Q: What does hybrid DFT (HSE06) give for RbLiCu$_{2}$Br$_{4}$ (I222)?
A: The volume is 31.3 Å³ per atom.

Q: What does PBEsol+D3(BJ) give for CsClF$_{6}$ (R$\bar{3}$)?
A: The volume is 16.5 Å³ per atom.

Task: estimate the DFT (r2SCAN) result for Be$_{2}$Si$_{2}$BiSb$_{3}$ (C2).
Answer: volume 25.2 Å³ per atom

Q: What does hybrid DFT (HSE06) give for ordered Na$_{0.5}$Li$_{0.5}$Cl (Amm2)?
A: The volume is 24.0 Å³ per atom.

Q: What does GFN1-xTB (tight binding) give for ordered Ge$_{0.25}$Si$_{0.75}$ (P$\bar{4}$m2) ((001)-plane biaxial strain: +1.5%)?
A: The volume is 22.9 Å³ per atom.

Q: What does DFT (PBEsol) give for rhombohedral double perovskite Ba$_{2}$BiTaO$_{6}$ ((10$\bar{1}$0)-plane biaxial strain: -2%)?
A: The volume is 15.2 Å³ per atom.

Experimentally, AgInS2 (R-3m) has a volume of 19.76 Å³/atom (diffraction).
Task: estimate the PET-OMAD-S (machine-learned potential) result for AIS (P3m1).
Answer: volume 21.1 Å³ per atom

Q: What does hybrid DFT (HSE06) give for TaNb6Pd (Pm-3)?
A: The volume is 17.7 Å³ per atom.

Task: estimate the rev-vdW-DF2 result for CoGaSn (F$\bar{4}$3m).
Answer: volume 17.1 Å³ per atom

Q: What does PET-MAD-S 1.6 (machine-learned potential) give for CuAu-ordered Al$_{0.5}$Ga$_{0.5}$N (P$\bar{4}$m2)?
A: The volume is 10.9 Å³ per atom.

Measurements on MgTe (P63mc) find a volume of 33.00 Å³/atom (diffraction).
Q: What does PET-OMAD-S (machine-learned potential) give for MgTe (Pmmn)?
A: The volume is 36.0 Å³ per atom.

Task: estimate the DFT (r2SCAN) result for Cd$_{2}$Zn$_{4}$S$_{3}$Se$_{3}$ (P3m1).
Answer: volume 23.0 Å³ per atom

Q: What does r2SCAN+rVV10 give for Ta4Mo (R-3m)?
A: The volume is 17.3 Å³ per atom.

Task: estimate the SG4 result for Zr5Ru (Cmmm).
Answer: volume 20.5 Å³ per atom

Q: What does DFT (r2SCAN) give for Ba$_{2}$CuNiO$_{4}$ (C2/m) ((001)-plane biaxial strain: -3%)?
A: The volume is 15.2 Å³ per atom.

Experimentally, Ca2P2O7 (P41) has a volume of 12.27 Å³/atom (diffraction).
Task: estimate the AM05 result for dicalcium pyrophosphate (C2/m).
Answer: volume 13.1 Å³ per atom

Task: estimate the DFT (r2SCAN) result for Ge2Si (I41/amd) (+2% biaxial strain in the (110) plane).
Answer: volume 22.3 Å³ per atom

Q: What does r2SCAN+rVV10 give for AlBN$_{2}$ (Pm) ((100)-plane biaxial strain: +2.4%)?
A: The volume is 9.7 Å³ per atom.

Task: estimate the DFT (PBEsol) result for the thallium barium platinum oxide Tl₂BaPtO₄ (No. 119).
Answer: volume 17.2 Å³ per atom

Task: estimate the DFT (r2SCAN) result for Ba$_{2}$PI (R$\bar{3}$m).
Answer: volume 40.8 Å³ per atom

In the lab, unstrained CuAlO2 (P63/mmc) shows a volume of 9.99 Å³/atom (diffraction).
Q: What does DFT (LDA) give for 2H-CuAlO2 (P63/mmc) (-3% uniaxial strain along [1-100])?
A: The volume is 9.5 Å³ per atom.

Task: estimate the BEEF-vdW result for TiNb$_{2}$Ga (P4$_{2}$/mmc).
Answer: volume 17.1 Å³ per atom

Q: What does optB88-vdW give for LiZrPtGa (F$\bar{4}$3m) ((001)-plane biaxial strain: +3%)?
A: The volume is 16.3 Å³ per atom.

Task: estimate the DFT (PBEsol) result for PbFCl-type SrFI.
Answer: volume 26.2 Å³ per atom

Q: What does SevenNet-0+D3(BJ) (machine-learned potential) give for Ca$_{3}$Ti$_{2}$O$_{7}$ (I4/mmm)?
A: The volume is 12.0 Å³ per atom.

Task: estimate the MACE-MPA-0+D3(BJ) (machine-learned potential) result for CdHgSeS (Cc).
Answer: volume 27.4 Å³ per atom

Q: What does r2SCAN+SOC give for Hf5Mo (Cmmm)?
A: The volume is 21.0 Å³ per atom.

As measured, unstrained LaInO3 (Pnma) has a volume of 13.97 Å³/atom (295 K, diffraction).
Task: estimate the hybrid DFT (HSE06) result for lanthanum indate (P6$_{3}$/mmc) ((0001)-plane biaxial strain: -2.4%).
Answer: volume 15.3 Å³ per atom

Q: What does DFT (PBEsol) give for RuCu$_{2}$Ti (F$\bar{4}$3m)?
A: The volume is 13.0 Å³ per atom.

Q: What does SG4 give for Al$_{3}$B$_{3}$As$_{4}$Sb$_{2}$ (P3m1) ((0001)-plane biaxial strain: +0.75%)?
A: The volume is 19.7 Å³ per atom.

Task: estimate the PET-OMAD-S (machine-learned potential) result for CsAlSi (P$\bar{6}$m2).
Answer: volume 31.7 Å³ per atom

Q: What does PET-OMat-S (machine-learned potential) give for RbNaMg2As2 (P4mm)?
A: The volume is 27.7 Å³ per atom.